Simulation summary

formula & symmetry & system & functional & remark & result & experiment \\
\hline
Ba₃O₉TiZr₂ & No. 123 & +1% uniaxial strain along [110] & GGA-PBEsol & - & mean atomic volume 14.1 Å³/atom & - \\
ordered Zn₀.₅Hg₀.₅La₂Se₄ & No. 82 & - & r2SCAN0 & - & theoretical lowest direct bandgap 3.127 eV & - \\
ordered In₀.₂₅Ga₀.₇₅Se & No. 156 & - & HSE06@PBE & - & theoretical lowest direct bandgap 1.232 eV & - \\
RbGaO2 & Fd-3m & -1% biaxial strain in the (001) plane & PET-OMat-S (machine-learned potential) & - & energy relative to the unstrained structure 0.576 meV atom⁻¹; mean in-plane stress σ_∥ (positive = tensile) -0.489 GPa & - \\
Hf₂N₄RuW & No. 47 & - & PET-OMat-S (machine-learned potential) & - & Hill shear modulus 112.8 GPa; Young's modulus E in the Hill approximation 296.0 GPa; Voigt-Reuss-Hill Poisson ratio ν_VRH 0.312; longitudinal sound velocity v_l (polycrystalline) 5.569 km/s; transverse acoustic velocity v_T in polycrystalline form 2.909 km/s; Debye temperature (elastic) 437.4 K & - \\
lanthanum lutetium oxide & No. 194 & - & GGA-PBE & - & mean atomic volume 16.4 Å³/atom & - \\
titanium orthosilicate & No. 164 & at 2 GPa & DFT-LDA & - & reciprocal of the direction-averaged inverse hole effective mass 1.066 m_e & - \\
NbO₅Ta & No. 47 & - & SevenNet-l3i5 (machine-learned potential) & - & mean atomic volume 14.3 Å³/atom & - \\
scandium aluminate & No. 161 & - & GGA-PBEsol & doubtful: it includes the strain energy of another functional's geometry & ΔE_f -3.30 eV atom⁻¹ & - \\
HfSi5N8 & Pm & - & HSE06@PBE & - & theoretical E_g 4.25 eV & - \\
HgCdSe2 & P3m1 & - & Stillinger-Weber (force field) & without LO-TO splitting & highest optical phonon frequency at Γ 249 1/cm & - \\
ordered InSb₀.₂₅As₀.₇₅ & No. 156 & +0.8% biaxial strain in the (0001) plane & GGA-PBEsol & - & energy relative to the unstrained structure 1.144 meV atom⁻¹; mean in-plane stress σ_∥ (positive = tensile) 0.781 GPa & - \\
Pb2ZrSnO6 & Amm2 & - & PET-OMat-S (machine-learned potential) & - & mean atomic volume 14.7 Å³/atom & - \\
GeO₈Si₂Ti & No. 156 & at 20 GPa & r²SCAN & - & mean atomic volume 17.2 Å³/atom & - \\
B2 TiRu & Pm-3m & - & GGA-PBEsol & - & mean atomic volume 14.1 Å³/atom & volume 14.42 Å³/atom (diffraction) \\
full-Heusler AlMn₂V & - & - & GGA-PBEsol & doubtful: the average over energy may be far from the value at the Fermi level itself, and can even change the other way & spin polarization near the Fermi level -78.02 % & - \\
ordered Hg₀.₅Zn₀.₅Se & No. 156 & +2% uniaxial strain along [0001], other dimensions held & SevenNet-l3i5 (machine-learned potential) & - & lowest Γ-point phonon frequency excluding acoustic modes (imaginary reported as negative) 35.92 1/cm & - \\
Rh3Pb2S2 & R-3m & -2% biaxial strain in the (0001) plane & DFT-LDA & - & DOS near E_F (about ±0.2 eV) 0.459 states/eV per atom; energy relative to the unstrained structure 10.30 meV atom⁻¹; mean in-plane stress σ_∥ (positive = tensile) -5.026 GPa & - \\
titanium dichloride & No. 225 & - & DFT-LDA & - & magnetic moment per atom 0.67 μ_B/atom & - \\
ScRuGe & P-62m & -3.6% biaxial strain in the (0001) plane & r²SCAN & - & mean atomic volume 15.7 Å³/atom & - \\
BFeNi & No. 69 & -3% biaxial strain in the (010) plane, other dimensions held & DFT-LDA & - & DOS near E_F (about ±0.2 eV) 0.789 states/eV per atom; spin polarization near the Fermi level -13.69 %; maximum site-projected spin moment 1.742 μ_B & - \\
hexagonal FH₄N & - & - & GGA-PBE & - & average electron effective mass 0.63 m_e & - \\
CdSc₂Te₄ & No. 82 & -3% uniaxial strain along [001] & r²SCAN & - & average electron effective mass 0.57 m_e & - \\
GeSi5N8 & R-3m & -2% biaxial strain in the (0001) plane & GGA-PBEsol & - & energy relative to the unstrained structure 17.52 meV atom⁻¹; mean in-plane stress σ_∥ (positive = tensile) -16.71 GPa & - \\
Cl₆LuY & - & 2D sheet, +0.75% biaxial strain in its plane & GGA-PBEsol & - & conduction band minimum below the vacuum level 3.17 eV & - \\
La2Fe3AuSi4 & P-4m2 & - & r²SCAN & not the ground state; doubtful & mean atomic volume 17.8 Å³/atom & - \\
cadmium indium telluride & No. 5 & - & r²SCAN & - & theoretical E_g 1.33 eV & CdIn2Te4 (I-4): band gap 1.26 eV \\
BN₂Sb & No. 12 & -1.2% biaxial strain in the (100) plane & rVV10 & - & mean atomic volume 13.9 Å³/atom & - \\
Mg2Mn3AlTe8 & R-3m & - & r²SCAN & doubtful: it includes the strain energy of another functional's geometry & ΔE_f -0.57 eV atom⁻¹ & - \\
tetranickel nitride & No. 215 & +1% biaxial strain in the (001) plane & GGA-PBE & - & mean atomic volume 10.9 Å³/atom & - \\
ordered InP₀.₅As₀.₅ & No. 31 & - & PET-OMat-S (machine-learned potential) & - & Hill shear modulus 28.25 GPa; Young's modulus E in the Hill approximation 71.88 GPa; Voigt-Reuss-Hill Poisson ratio ν_VRH 0.272; empirical-model Hv 4.266 GPa; longitudinal sound velocity v_l (polycrystalline) 4.259 km/s; transverse acoustic velocity v_T in polycrystalline form 2.383 km/s & - \\
CsCl-type HgLa & No. 221 & -1.5% biaxial strain in the (001) plane & r²SCAN & - & lowest Γ-point phonon frequency excluding acoustic modes (imaginary reported as negative) 74.76 1/cm & - \\